Crystal & Symmetry & System & Functional & Remark & Result & expt. \\
\hline
TiW & Cmmm & Hf substituting for Ti, 1 in 16 & PBE & - & electronic density of states near the Fermi level (within about 0.4 eV) 1.235 states/eV per atom & - \\
CrB-type ZrNi(001) & - & 4.0 Å film & SevenNet-0 (machine-learned potential) & - & surface energy per unit area 1.6 J m-2 & - \\
HfRu & - & (110) film, about 11 Å thick & PBEsol & - & electronic density of states near the Fermi level (within about 0.2 eV) 0.590 states/eV per atom & - \\
sulvanite-type Cu3TaS4 & P-43m & - & PBEsol & - & V/N 20 Å³ per atom & - \\
TaWMo2 & Fm-3m & - & LDA (VWN) & - & electronic density of states near the Fermi level (within about 0.2 eV) 0.464 states/eV per atom; mean magnitude of the group velocity on the Fermi surface 7.275 10⁵ m/s & - \\
Ga3AlN4 & P3m1 & C substituting for N (site 1 of 4), 1 in 16 & PBE & doubtful: it includes the strain energy of another functional's geometry & ΔE$_{sub}$ 3.7 eV & - \\
MgCo$_2$O$_4$ (magnesium cobaltite) & Fd-3m, no. 227 & - & PET-OMat-S (machine-learned potential) & - & V/N 10 Å³ per atom & - \\
ZrAl$_3$ (zirconium trialuminide) & C2/m, no. 12 & - & AM05 & - & electronic density of states near the Fermi level (within about 0.4 eV) 0.265 states/eV per atom & - \\
CdZn$_3$S$_2$Se$_2$(11-20) & P3m1, no. 156 & 10.0 Å film & revPBE & doubtful: it includes the strain energy of another functional's geometry & surface energy per unit area 0.2 J m-2 & - \\
Pt$_2$Ga$_3$(0001) & P-3m1, no. 164 & 20.9 Å film & PBE & - & electronic density of states near the Fermi level (within about 0.2 eV) 0.224 states/eV per atom & - \\
Li$_4$AlTaO$_6$(010) & Amm2, no. 38 & 5.2 Å film & PBEsol & - & EA 2.0 eV & - \\
matlockite-type SrFCl(100) & P4/nmm, no. 129 & 10.4 Å film & PBE & - & ionization energy 6.6 eV & - \\
InGa$_2$Al$_2$As$_5$(11-20) & R3m, no. 160 & 4.1 Å film & PBEsol & - & surface energy per unit area 0.6 J m-2 & - \\
TiMoN$_2$ & P-6m2, no. 187 & - & MACE-MPA-0 (machine-learned potential) & - & K$_0$ 347 GPa & - \\
TiPI & P3m1, no. 156 & silicon on the phosphorus site, 1 in 9 & optB88-vdW & doubtful & net spin magnetisation per cell 0.007 μB; maximum spin magnetic moment on a single atom 0.001 μB & - \\
MoSeTe & P-6m2, no. 187 & chromium on the molybdenum site (next to 6 Se), 1 in 8 & SevenNet-l3i5 (machine-learned potential) & doubtful: it includes the strain energy of another functional's geometry & ΔE$_{sub}$ 0.8 eV & - \\
Na$_3$LiS$_4$(11-20) & P-6m2, no. 187 & 8.6 Å film & PBEsol & - & EA 2.9 eV & - \\
PtNiSi2 & Pmn21 & - & LDA & - & electronic density of states near the Fermi level (within about 0.2 eV) 0.270 states/eV per atom & - \\
D022 vanadium trialuminide & I4/mmm, no. 139 & - & PBE & - & V/N 15 Å³ per atom & - \\
In3Ga3AsPSb4 & Cm & - & PBEsol & doubtful: it includes the strain energy of another functional's geometry & alloy formation enthalpy from the Cm parent compounds In$_3$Ga$_3$As$_2$Sb$_4$ and In$_3$Ga$_3$P$_2$Sb$_4$ 2.603 meV/atom & - \\
wurtzite zinc monoselenide & P6$_3$mc, no. 186 & - & PBE & - & a-axis length 4.050 Å; c lattice constant 6.652 Å; theoretical density 5.073 g/cm^3; mean distance to the closest neighbouring atom 2.483 Å; minimum nearest-neighbour distance 2.483 Å & a = 3.996 Å (wurtzite, 298 K), density 5.26 g/cm³ (wurtzite, 300 K) \\
Zr$_2$Rh$_2$BiSb(11-20) & R3m, no. 160 & 9.0 Å film & r²SCAN+rVV10 & doubtful: it includes the strain energy of another functional's geometry & surface energy per unit area 1.8 J m-2 & - \\
GeSi$_3$ & R3m, no. 160 & neutral silicon vacancy (next to 3 Ge and 1 Si), under +1% of biaxial strain in the (0001) plane ({111} on the underlying cubic axes), 52-atom cell & HSE03 & doubtful & net spin magnetisation per cell 2 μB & - \\
Cs$_3$Rb$_3$Cl$_3$IBr$_2$ & Cmm2, no. 35 & sulfur on the bromine site, 1 in 6 & PBEsol & doubtful & maximum spin magnetic moment on a single atom 0.725 μB & - \\
rock-salt yttrium monoarsenide(001) & - & 14.6 Å film & PBE & - & electronic density of states near the Fermi level (within about 0.2 eV) 0.094 states/eV per atom & - \\
Ga$_3$PAs$_2$ & Imm2, no. 44 & sulfur on the phosphorus site, 1 in 5 & LDA & doubtful & ΔE$_{sub}$ 0.3 eV & - \\
Ga$_4$AlP$_2$As$_3$(100) & I-4m2, no. 119 & 5.9 Å film & PBE & doubtful: it includes the strain energy of another functional's geometry & surface energy per unit area 0.7 J m-2 & - \\
Hf$_2$ZrSnO$_8$ & Pmmm, no. 47 & - & r²SCAN & - & calculated largest gap near E$_F$ 3.064 eV; calculated HOMO-LUMO gap 3.064 eV & - \\
3R-molybdenum(IV) sulfide & - & two-dimensional structure, 5 layers & LDA & - & average electron effective mass 0.69 m_e & - \\
beta-quartz germanium oxide & - & - & rigid-ion Morse (force field) & - & V/N 17 Å³ per atom & GeO2 (P42/mnm): volume 9.23 Å³/atom (diffraction) \\
MnP-type NiSi & Pnma & Fe substituting for Ni, 25% Fe & PBE & - & a-axis length 5.313 Å; unit-cell parameter b 3.098 Å; c lattice constant 5.872 Å; average nearest-neighbor distance at the 10-coordinate dopant site 2.490 Å; change in average atomic volume -1.134 % & - \\
Al$_3$P$_2$As & Imm2, no. 44 & - & HSE06 & - & calculated direct gap E$_g$,dir 2.291 eV & - \\